PtSeTe (P3m1), S substituting for Se, 1 in 9 | PBE+D3(BJ) | ΔE_sub 0.02 eV
HfTi2N3 (P-3m1), (10-10) surface, 8.0 Å film | DFT-PBE | average distance from each atom to its closest neighbor 2.034 angstrom | distance between the top and bottom atomic planes of the slab 6.820 angstrom | shortest interatomic distance 1.957 angstrom
AlB2-type MgB2 (P6/mmm) | DFT (LDA) | E_f -0.16 eV/atom [expt.: formation enthalpy = -51.5 kJ/mol (calorimetry)]
ordered SnS₀.₄Se₀.₆ (R-3m, no. 166) | DFT-PBE | E_f -0.43 eV/atom